Simulation summary

hexagonal Ti4AlC2Se [P-6m2] by AM05 -> near-Fermi-level density of states (DOS, window half-width ≈ 0.2 eV) 0.267 states/eV per atom
Fe2P2O7 [C2/m] by PBEsol+DMFT -> largest lasting magnetic moment of any d shell in the paramagnetic regime 3.875 Bohr magnetons, largest unscreened (instantaneous) d-shell local moment 3.892 Bohr magnetons
tetragonal MnPd2PtNi4 [P4/mmm] by MACE-MPA-0 (machine-learned potential) -> elastic stiffness constant C44 113.2 GPa, ν (Hill average) 0.311, longitudinal sound velocity vl (polycrystalline) 5.026 km/s, polycrystalline shear wave velocity 2.634 km/s, Debye temperature ΘD from the average sound velocity 372.3 K
triclinic C4H5N3O5 [P-1] by r2SCAN+D4 -> theoretical minimum vertical band gap 2.873 eV
trigonal InAl3SbAs3 [P3m1] by PBEsol -> G_Hill 31.35 GPa, modulus of elasticity (Hill average) 80.45 GPa, elastic stiffness constant C11 106.9 GPa, elastic stiffness constant C12 43.05 GPa, elastic stiffness constant C13 32.46 GPa
V5Ge3 [P63/mcm], -1% uniaxial strain along [1-100] by r²SCAN (remark: doubtful) -> V/N 14.0 Å^3/atom; vs expt.: unstrained V5Ge3 (P63/mcm): volume 14.23 Å³/atom (diffraction)
HfPdCuIn [F-43m] by r²SCAN -> incompressibility 152 GPa
tetragonal TiNbSb [P4/nmm] by WC -> near-Fermi-level density of states (DOS, window half-width ≈ 0.2 eV) 0.617 states/eV per atom